Simulation summary

Task: estimate the r2SCAN+D3(BJ) result for pyrite-type GeN₂ in Pa3̄, No. 205 (+0.5% isotropic strain within the (001) plane).
Answer: volume 8.5 Å³/atom

Task: estimate the HSE06 result for antiperovskite Y₃AlC.
Answer: volume 23.3 Å³/atom

Task: estimate the HSE12s result for WMoSi₃C₅ in R3m, No. 160.
Answer: volume 11.2 Å³/atom

Q: What does EAM (force field) give for Nb (-1% isotropic strain within the (001) plane)?
A: The volume is 17.9 Å³/atom.
In experiments on unstrained Nb (Im-3m), the volume is 17.98 Å³/atom (diffraction).

Q: What does rev-vdW-DF2 give for TeSe₂ in Cmmm, No. 65?
A: The volume is 29.7 Å³/atom.

Task: estimate the PET-MAD-S 1.6 (machine-learned potential) result for ordered Si₁.₅Ge₁.₅N₄ in R3̄m, No. 166.
Answer: volume 9.0 Å³/atom

Q: What does r²SCAN give for CuGa₂AsS₂ in I4̄m2, No. 119?
A: The volume is 20.0 Å³/atom.

Q: What does PET-MAD-S 1.6 (machine-learned potential) give for Ta3NbAs4P4 in P1?
A: The volume is 17.1 Å³/atom.